Simulation summary

Calculations on SnB2VO6 (R-3) (uniaxially strained by -0.8% along [0001]) with SevenNet-l3i5 (machine-learned potential) yield an energy relative to the unstrained cell of 0.157 meV/atom and a uniaxial stress, positive in tension of -0.567 GPa.

With DFT (PBEsol), we obtain for Ti4C2TeSe (P-6m2) (using the Zr4C2TeSe cell parameters) a bulk modulus of 53 GPa.

Calculations on CdO (cadmium monoxide) (P63/mmc) with DFT (PBEsol) yield a volume of 13 Å³ per atom. Measurements on CdO (Fm-3m) find a volume of 12.95 Å³/atom (diffraction).

With DFT-LDA, we obtain for AlAsO4 (aluminum orthoarsenate) (C2221) a volume of 14 Å³ per atom. As measured, AlAsO4 (P3121) has a volume of 13.63 Å³/atom (293 K, diffraction).

With DFT (PBEsol), we obtain for ZnO (zinc monoxide) (P3m1) (uniaxially strained by +1.2% along [11-20]) an onset of strong absorption (10 per μm) of 2.521 eV, a reflectance at 589 nm of 14.06 %, a refractive index at 589 nm of 2.099, an extinction coefficient at 589 nm of 0.407, a refractive index at 193 nm of 2.061 and an extinction coefficient at 193 nm of 0.621. Experimentally, unstrained ZnO (wurtzite, P63mc) has a refractive index of 2.029 (one of two listed values).

With DFT (PBEsol), we obtain for Zn2Cd3Te5 (Cm) (+1.6% (100) biaxial strain, out-of-plane dimension fixed) a theoretical smallest direct gap of 0.712 eV. Measurements on Zn0.40Cd0.60Te (alloy, F-43m) find a band gap of 1.84 eV (film, 4.5 K, exciton photoluminescence plus binding energy).

Calculations on Au2ZrSc3 (P4/mmm) with MACE-MPA-0 (machine-learned potential) yield a volume of 21 Å³ per atom.

Calculations on FeN3O3Br (P63mc) with rVV10 yield a volume of 18 Å³ per atom.

With DFT (PBEsol), we obtain for PuSb (plutonium antimonide) (P4/mmm) a volume of 25 Å³ per atom. Measurements on PuSb (Fm-3m) find a volume of 30.15 Å³/atom (diffraction).

Calculations on NbCoMnSi2 (I-4m2) (using the MnCoZrSi2 cell parameters) with DFT (PBEsol) yield a net magnetic moment of 0.3 μB per atom.

Calculations on C5H8O3S2 (P21/c) (at 1 GPa) with DD-r²SCANH yield a theoretical smallest direct gap of 5.837 eV.

With DFT (PBEsol), we obtain for Ta2Ir5Rh (Amm2) a volume of 15 Å³ per atom.

Calculations on SiH3Cl (silyl chloride) (Cmc21) with rVV10 yield a formation energy of -0.4 eV per atom.

With optB88-vdW, we obtain for Sr4Te3S (Pm-3m) a volume of 35 Å³ per atom.

With PBEsol+D3(BJ), we obtain for Sn3GaIn2Ag2 (C222) (-1% biaxial strain parallel to (100)) a density of states within about 0.2 eV of the Fermi level of 0.357 states/eV per atom.

With PET-OMat-S (machine-learned potential), we obtain for Li2ZnSiTe4 (I-42m) a lowest optical phonon at the zone centre (negative if imaginary) of 56.10 cm⁻¹.